When rhombohedral GaRhCl6 [R-3] (no spin) is calculated with r2SCAN, the cell volume per atom is 20.6 Å³ per atom.

We ran r2SCAN on tetragonal Dy5Pd2In [I4/mcm] and found that its cell volume per atom is 25.6 Å³ per atom.

When rhombohedral PdSe [R-3m] is calculated with r2SCAN+rVV10, the cell volume per atom is 20.4 Å³ per atom. In the lab, PdSe (P42/mbc) shows a volume of 19.50 Å³/atom (153 K, diffraction).

We ran r2SCAN on cubic Rh3SnB [Pm-3m] and found that its cell volume per atom is 13.9 Å³ per atom.

We ran r2SCAN on cubic SnSi10N12 [I-43m] and found that its cell volume per atom is 12.0 Å³ per atom.

We ran r2SCAN+rVV10 on orthorhombic AgNbSe3 [Cmcm] and found that its cell volume per atom is 21.1 Å³ per atom.

We ran r2SCAN+rVV10 on orthorhombic Sc2Pt2Hg [Pmmn] and found that its cell volume per atom is 19.3 Å³ per atom.

We ran r2SCAN+rVV10 on rhombohedral Sr4N2ICl [R-3m] and found that its cell volume per atom is 24.6 Å³ per atom.

We ran r2SCAN on orthorhombic ZrIrSi [Pnma] and found that its cell volume per atom is 16.0 Å³ per atom.

When orthorhombic CsBaF3 [Pnma] is calculated with r2SCAN+rVV10, the cell volume per atom is 24.1 Å³ per atom.

We ran PBE on orthorhombic BaAgGe [Immm] and found that its cell volume per atom is 29.5 Å³ per atom.

We ran r2SCAN on Ta4WC5 [I4/m] and found that its cell volume per atom is 11.0 Å³ per atom.